Task: estimate the rev-vdW-DF2 result for r-BN (at 4 GPa).
Answer: cell volume per atom 8.2 Å^3/atom
In the lab, BN (F-43m) at ambient pressure shows a volume of 5.91 Å³/atom (diffraction).

Task: estimate the optB86b-vdW result for Ti2Mo [Fmmm, no. 69].
Answer: N(E) within ~0.2 eV of EF 1.400 states/eV per atom and mean Fermi speed 2.727 10⁵ m/s

Task: estimate the HSE06 result for BeZn3Se4 [P3m1, no. 156].
Answer: theoretical VBM–CBM gap 2.85 eV

Q: What does PBEsol give for CaPb4Se2S3 [C2/m]?
A: The polycrystalline shear modulus in the Voigt-Reuss-Hill approximation is 30.91 GPa, the VRH Young's modulus is 78.55 GPa, the highest phonon frequency at q = 0 for the cell used in the calculation is 206.6 cm^-1, the mixing enthalpy with respect to I4/m CaPb4S5 and I4/m CaPb4Se5 is 7.435 meV per atom, the Poisson's ratio νH in the Hill approximation is 0.271 and the aggregate compressional wave velocity VP is 3.720 km/s.

Task: estimate the LAK result for Ti7Ir [Pm-3, no. 200].
Answer: cell volume per atom 17.0 Å^3/atom

Q: What does PBE0@PBE give for half-Heusler LiMgSb?
A: The theoretical VBM–CBM gap is 2.28 eV.

Q: What does r2SCAN give for Mn4Fe2GeSi [P-4m2, no. 115] (at 4 GPa) (remark: doubtful)?
A: The N(E) within ~0.2 eV of EF is 0.379 states/eV per atom, the DOS spin polarization near EF is 95.79 % and the highest spin magnetic moment among all atomic sites is 3.147 μB.

Task: estimate the r2SCAN result for ordered MnS0.25Te0.75 [R3m, no. 160] (remark: not the ground state).
Answer: total magnetic moment per atom 2.50 μB/atom

Task: estimate the LDA result for PdNiBi [P-62m, no. 189] (remark: doubtful).
Answer: N(E) within ~0.2 eV of EF 0.452 states/eV per atom

Q: What does r2SCAN give for ordered Cs0.25K0.75Cl [Cmmm, no. 65] (+4.5% biaxial strain parallel to (010), zero out-of-plane strain) (remark: without LO-TO splitting)?
A: The ω_max(Γ) is 156 cm^-1.

Task: estimate the LDA result for IrGaGe [F-43m, no. 216].
Answer: cell volume per atom 16.7 Å^3/atom

Q: What does PBEsol give for ZnSnTeO6 [P312]?
A: The softest optical mode frequency at q = 0 (negative if unstable) is 100.2 cm^-1, the ⟨ε∞⟩ is 4.559 and the directionally averaged long-wavelength refractive index is 2.135.

Task: estimate the PBEsol result for Mg3RhCu2 [P4/mmm, no. 123].
Answer: ρλ figure of merit for basal-plane transport 11.10 10⁻¹⁶ Ω m², out-of-plane (c-axis) ρλ product 9.796 10⁻¹⁶ Ω m², Poisson's ratio νH in the Hill approximation 0.277, aggregate compressional wave velocity VP 5.176 km/s, transverse sound velocity vt of the polycrystalline aggregate 2.875 km/s and Debye temperature ΘD from the average sound velocity 387.0 K

Task: estimate the PET-OMat-S+D3(BJ) (machine-learned potential) result for cinnabar-type HgSe.
Answer: cell volume per atom 25.9 Å^3/atom
Experiment gives HgSe (F-43m) a volume of 27.98 Å³/atom (diffraction).

Task: estimate the r2SCAN result for Si5C3Ge2 [I-4m2, no. 119] (-1.6% equibiaxial strain in (001)).
Answer: softest optical mode frequency at q = 0 (negative if unstable) 84.82 cm^-1

Task: estimate the GW (G0W0@r2SCAN) result for InB3N4 [Cm, no. 8] (-0.5% equibiaxial strain in (001)).
Answer: theoretical VBM–CBM gap 1.62 eV